| Compound | Space group | Case | Method | Remark | Result | experimental value |
|---|---|---|---|---|---|---|
| TaWS4 | Pmmn | - | r2SCAN+D3(BJ) | - | unit-cell parameter a 3.250 Å; lattice constant b 12.23 Å; lattice parameter c 5.640 Å; ρ 7.302 g cm⁻³; mean nearest-neighbour distance 2.419 Å; mean interlayer distance 6.117 Å | - |
| ZnHg$_{2}$CdTe$_{4}$ | #1 | - | r2SCAN meta-GGA | - | unit-cell parameter a 4.556 Å; lattice constant b 7.901 Å; lattice parameter c 7.908 Å | - |
| Bi$_{2}$PdLa | #12 | substitutional Sn impurity at the Bi site (4-fold site), 1 of 16 replaced | GGA-PBEsol | - | unit-cell parameter a 6.617 Å; lattice constant b 6.618 Å; lattice parameter c 10.14 Å; average of the 4 shortest interatomic distances from the doping site 2.667 Å; lattice volume change on a per-atom basis -0.236 % | - |
| NiMoTi$_{4}$ | #123 | - | r2SCAN meta-GGA | - | unit-cell parameter a 3.114 Å; lattice parameter c 9.473 Å; ρ 6.255 g cm⁻³; mean nearest-neighbour distance 2.659 Å; average distance d$_{avg}$ from Ti to the 14 nearest atoms 2.899 Å | - |
| L12 Pt$_{3}$Ti | #221 | substitutional La impurity at the Ti site, 1 of 8 replaced | r2SCAN meta-GGA | - | unit-cell parameter a 3.959 Å; average of the 12 shortest interatomic distances from the doping site 2.917 Å; lattice volume change on a per-atom basis 2.957 % | - |
| AgCeGe | - | (11-20)-oriented film, ca. 9 Å thick | GGA-PBEsol | - | unit-cell parameter a 7.387 Å; lattice constant b 7.788 Å; mean nearest-neighbour distance 2.732 Å; vertical height h between the lowest and highest atoms 6.959 Å | - |
| Hg$_{3}$Cs$_{2}$Se$_{4}$ | #12 | - | GGA-PBEsol | - | unit-cell parameter a 13.75 Å; lattice constant b 14.47 Å; lattice parameter c 6.525 Å | - |
| Ti$_{3}$B$_{4}$ | #12 | - | r2SCAN meta-GGA | - | unit-cell parameter a 4.449 Å; lattice constant b 13.72 Å; lattice parameter c 3.033 Å | - |
| Al$_{4}$Ir$_{3}$Ru$_{3}$Ti$_{2}$ | #44 | substitutional Co impurity at the Ir site (next to 6 Al, 4 Ir, 2 Ru and 2 Ti), 1 of 6 replaced | r2SCAN meta-GGA | - | unit-cell parameter a 4.229 Å; lattice constant b 4.262 Å; lattice parameter c 18.08 Å; average of the 14 shortest interatomic distances from the doping site 2.766 Å; lattice volume change on a per-atom basis -0.969 % | - |
| Al$_{5}$Cu$_{2}$Ni$_{2}$Co | #99 | substitutional In impurity at the Al site (next to 6 Al, 4 Co and 4 Cu), 1 of 20 replaced | r2SCAN meta-GGA | - | unit-cell parameter a 2.904 Å; lattice parameter c 14.63 Å; average of the 14 shortest interatomic distances from the doping site 2.755 Å; lattice volume change on a per-atom basis 1.576 % | - |
| AlGa$_{2}$InAs$_{4}$ | #25 | - | r2SCAN meta-GGA | - | unit-cell parameter a 4.081 Å; lattice constant b 4.085 Å; lattice parameter c 11.58 Å | - |
| Sn$_{3}$AgZr$_{5}$ | #193 | - | r2SCAN meta-GGA | - | unit-cell parameter a 8.731 Å; lattice parameter c 5.926 Å | - |
| Cu2La2O2SSe | P4mm | - | HSE06 hybrid DFT | - | unit-cell parameter a 4.017 Å; lattice parameter c 8.708 Å; ρ 6.475 g cm⁻³; mean nearest-neighbour distance 2.399 Å; average distance d$_{avg}$ from La to the 4 nearest atoms 2.359 Å | - |
| Sb2Te3 | - | S substituting for Te (3-fold site) in a sheet, 1 in 36 | r2SCAN meta-GGA | - | unit-cell parameter a 4.285 Å; vertical height h between the lowest and highest atoms 7.401 Å; average of the 3 shortest interatomic distances from the doping site 2.686 Å; relative change in area per atom -0.537 % | - |
| NaZnAsO4 | I-4 | Al substituting for Zn, 1 in 5 | r2SCAN meta-GGA | - | unit-cell parameter a 5.067 Å; lattice parameter c 7.883 Å; average of the 4 shortest interatomic distances from the doping site 1.758 Å; lattice volume change on a per-atom basis 1.169 % | - |
| Rh$_{4}$MgSr$_{2}$Ge$_{3}$ | #21 | substitutional Al impurity at the Ge site (4-fold site), 1 of 9 replaced | r2SCAN meta-GGA | - | unit-cell parameter a 6.003 Å; lattice constant b 6.001 Å; lattice parameter c 10.53 Å; average of the 4 shortest interatomic distances from the doping site 2.595 Å; lattice volume change on a per-atom basis 0.203 % | - |
| AlCoFe$_{7}$Nb$_{3}$ | #156 | - | r2SCAN meta-GGA | not the ground state | unit-cell parameter a 4.850 Å; lattice parameter c 7.861 Å | - |
| LiCoC4O4 | P-43m | - | r2SCAN meta-GGA | - | unit-cell parameter a 5.558 Å | a = 5.542 Å (crystal structure determination) |
| PtCo$_{2}$Fe$_{13}$ | #123 | - | r2SCAN meta-GGA | - | unit-cell parameter a 5.757 Å; lattice parameter c 5.748 Å | - |
| ordered In$_{0.75}$Ga$_{0.25}$Se | - | 2D slab | r2SCAN meta-GGA | - | unit-cell parameter a 3.963 Å; lattice constant b 6.879 Å; mean nearest-neighbour distance 2.578 Å; vertical height h between the lowest and highest atoms 5.315 Å; average distance d$_{avg}$ from Se to the 3 nearest atoms 2.607 Å | - |
| In$_{3}$ZrSc$_{12}$ | #123 | substitutional Sn impurity at the In site (site 2 of 2), 1 of 6 replaced | r2SCAN meta-GGA | - | unit-cell parameter a 4.517 Å; lattice parameter c 18.39 Å; average of the 12 shortest interatomic distances from the doping site 3.215 Å; lattice volume change on a per-atom basis -0.148 % | - |
| CaGeO$_{3}$ perovskite | #62 | substitutional Se impurity at the O site (4-fold site), 1 of 24 replaced | HSE06 hybrid DFT | - | unit-cell parameter a 5.297 Å; lattice constant b 7.729 Å; lattice parameter c 5.301 Å; average of the 2 shortest interatomic distances from the doping site 2.274 Å; lattice volume change on a per-atom basis 5.078 % | - |
| Zn$_{5}$RhY$_{6}$ | #12 | substitutional Ga impurity at the Zn site (next to 8 Y and 6 Zn), 1 of 15 replaced | r2SCAN meta-GGA | - | unit-cell parameter a 4.995 Å; lattice constant b 14.97 Å; lattice parameter c 7.090 Å; average of the 14 shortest interatomic distances from the doping site 3.294 Å; lattice volume change on a per-atom basis 0.070 % | - |
| PdNa$_{2}$S$_{2}$ | #36 | substitutional Se impurity at the S site (5-fold site), 1 of 20 replaced | HSE06 hybrid DFT | - | unit-cell parameter a 3.552 Å; lattice constant b 10.40 Å; lattice parameter c 10.94 Å; average of the 2 shortest interatomic distances from the doping site 2.456 Å; lattice volume change on a per-atom basis 0.610 % | - |
| Sn$_{3}$Ge$_{2}$Si$_{7}$ | #156 | substitutional Ga impurity at the Sn site (site 3 of 3), 1 of 9 replaced | r2SCAN meta-GGA | - | unit-cell parameter a 4.045 Å; lattice parameter c 20.01 Å; average of the 4 shortest interatomic distances from the doping site 2.401 Å; lattice volume change on a per-atom basis -1.463 % | - |
| Ca$_{7}$Ba$_{2}$ | #162 | - | r2SCAN meta-GGA | - | unit-cell parameter a 7.036 Å; lattice parameter c 9.970 Å | - |
| Sc$_{3}$Te$_{4}$ | #65 | - | r2SCAN meta-GGA | - | unit-cell parameter a 8.368 Å; lattice constant b 11.56 Å; lattice parameter c 4.132 Å | - |
| InZnHf$_{4}$C$_{2}$ | #187 | substitutional Ge impurity at the In site, 1 of 4 replaced | r2SCAN meta-GGA | - | unit-cell parameter a 3.284 Å; lattice parameter c 14.33 Å; average of the 12 shortest interatomic distances from the doping site 3.167 Å; lattice volume change on a per-atom basis -1.272 % | - |
| RhNb | #123 | substitutional Sc impurity at the Nb site, 1 of 16 replaced | r2SCAN meta-GGA | - | unit-cell parameter a 2.872 Å; lattice parameter c 3.809 Å; average of the 12 shortest interatomic distances from the doping site 2.847 Å; lattice volume change on a per-atom basis 0.474 % | - |
| ZrInAgTe$_{3}$ | #11 | - | GGA-PBEsol | - | unit-cell parameter a 8.741 Å; lattice constant b 4.082 Å; lattice parameter c 9.899 Å; ρ 6.891 g cm⁻³; mean nearest-neighbour distance 2.887 Å; ∠(a, c) of the conventional cell 108.0 degrees | - |
| InBN$_{2}$ | #122 | - | HSE06 hybrid DFT | - | unit-cell parameter a 4.486 Å; lattice parameter c 7.573 Å; ρ 6.696 g cm⁻³; mean nearest-neighbour distance 1.747 Å; shortest nearest-neighbor distance 1.611 Å | - |
| SnSc$_{2}$SrO$_{6}$ | #146 | - | HSE06 hybrid DFT | - | unit-cell parameter a 5.527 Å; lattice parameter c 14.47 Å; ρ 5.103 g cm⁻³; mean nearest-neighbour distance 2.105 Å; average distance d$_{avg}$ from Sc to the 6 nearest atoms 2.138 Å | - |